Simulation summary

Li3TiAl2O6 (C2/m) by GGA-PBEsol => formation energy per atom -2.72 eV per atom
rock-salt cesium fluoride (#225), +2% isotropic strain within the (001) plane by PBEsol+D3 => computed E$_{g}$ (direct) 5.644 eV
spinel MgRh$_{2}$O$_{4}$ (#227) by GGA-PBEsol => unit-cell edge length a 8.563 Å, density 6.224 g/cm3, nearest-neighbor distance averaged over all atoms 2.023 Å [observed: a = 8.53 Å (powder)]
Mg$_{2}$Cd$_{2}$SeTe$_{3}$ (#5) by GGA-PBEsol (remark: without LO-TO splitting) => highest-frequency Γ mode without LO–TO splitting 272 cm⁻¹
GeSb$_{2}$Se$_{2}$Te$_{2}$, free-standing 2D crystal, strained +1.2% along both in-plane axes by GGA-PBEsol => computed E$_{g}$ 0.38 eV
CsAlSiO4 (P63) by SevenNet-l3i5 (machine-learned potential) (remark: without LO-TO splitting) => highest-frequency Γ mode without LO–TO splitting 1050 cm⁻¹
Ta-W compound TaW (#65), +2.4% (001) biaxial strain, out-of-plane dimension fixed by PET-OMat-S (machine-learned potential) => lowest zone-center optical phonon frequency (negative if imaginary) 127.9 cm⁻¹
K$_{2}$Au$_{2}$GeSe$_{4}$ (#70), constrained to the K$_{2}$Ag$_{2}$GeSe$_{4}$ lattice by HSEsol => computed E$_{g}$ (direct) 1.641 eV
Ba$_{2}$RuTaO$_{6}$ (barium ruthenium tantalum oxide) (#123), +2% isotropic strain within the (001) plane by GGA-PBE => unit-cell edge length a 4.177 Å, cell length c 8.059 Å, density 7.707 g/cm3, nearest-neighbor distance averaged over all atoms 2.187 Å, d$_{min}$(Ru–first shell) 2.073 Å, maximum distance from Ru to its first-shell neighbors 2.089 Å
Ca-La-Sn compound Ca$_{3}$La$_{3}$Sn$_{2}$ (#47) by PET-MAD-S 1.6 (machine-learned potential) => lowest zone-center optical phonon frequency (negative if imaginary) 36.35 cm⁻¹
antifluorite Li2Te (Fm-3m), at 4 GPa by GGA-PBEsol => unit-cell edge length a 6.202 Å, density 3.939 g/cm3, nearest-neighbor distance averaged over all atoms 2.686 Å, d$_{min}$(Li–first shell) 2.686 Å, maximum distance from Li to its first-shell neighbors 2.686 Å, (V − V$_{0}$)/V$_{0}$ -10.97 % [observed: Li2Te (Fm-3m) at ambient pressure: a = 6.517 Å; Li2Te (fluorite, Fm-3m) at ambient pressure: density 3.39 g/cm³ (X-ray)]
Ba$_{10}$As$_{5}$ClBr$_{4}$ (#166) by AM05 => computed E$_{g}$ (direct) 1.463 eV
TiNb5N6 (P-6m2) by PET-MAD-S 1.6 (machine-learned potential) => formation energy per atom -1.44 eV per atom
Ca$_{3}$ZnF$_{8}$ (calcium zinc fluoride) (#65) by LDA (VWN) => computed E$_{g}$ (direct) 4.915 eV
Li$_{2}$TaNbO$_{6}$ (lithium tantalum niobium oxide) (#148), [1$\bar{1}$00] axis strained uniaxially by -1.5% by GGA-PBE => volume per atom 10.8 Å³/atom
GeSi$_{7}$ (#6) by GFN1-xTB (tight binding) (remark: without LO-TO splitting) => highest-frequency Γ mode without LO–TO splitting 443 cm⁻¹